Q: What does HSE06 hybrid DFT give for MnPtF6 (space group R-3) (+3% uniaxial strain along [11-20])?
A: The total magnetic moment per atom is 0.0 Bohr magnetons per atom.

Task: estimate the PET-OMat-S (machine-learned potential) result for rhombohedral In3Ga2P5 (space group R3m, #160).
Answer: G_H 35.27 GPa, isotropic Young's modulus in the Voigt–Reuss–Hill (VRH) scheme 89.27 GPa, elastic stiffness coefficient c11 114.2 GPa, elastic stiffness coefficient c12 39.66 GPa, elastic stiffness coefficient c13 33.13 GPa and elastic stiffness coefficient c33 131.0 GPa

Q: What does r2SCAN meta-GGA give for ZnTe (space group P63mc)?
A: The mass density is 5.608 g/cm³, the average distance from each atom to its closest neighbor is 2.646 Å, the a-axis length is 4.320 Å, the c lattice constant is 21.22 Å and the mean bond length between the Te site and its 4 nearest neighbours is 2.648 Å.
Measurements on ZnTe (F-43m) find a density of 5.64 g/cm³ (300 K).

Q: What does PET-MAD-S 1.6 (machine-learned potential) give for monoclinic Ti2MoZr6N3 (space group C2/m, #12) (remark: without LO-TO splitting)?
A: The ω_max(Γ) is 689 cm-1.

Q: What does r2SCAN meta-GGA give for trigonal BaInAlGe2 (space group P3m1, #156) (remark: without LO-TO splitting)?
A: The ω_max(Γ) is 252 cm-1.

Q: What does r2SCAN meta-GGA give for alpha-Sn (space group Fd-3m, #227) (+1.5% (001) biaxial strain) (remark: without LO-TO splitting)?
A: The ω_max(Γ) is 185 cm-1.
As measured, Sn (diamond cubic (alpha-Sn), Fd-3m) has a highest zone-centre phonon of 198 cm⁻¹ (film, 300 K, Raman spectroscopy).

Q: What does DD-r²SCANH give for monoclinic Sc2InN3 (space group C2/c, #15)?
A: The calculated E_gap is 2.6 eV.

Task: estimate the r2SCAN meta-GGA result for zinc-blende MgSe (space group F-43m, #216) (+1.2% (111) biaxial strain).
Answer: low-frequency dielectric constant 7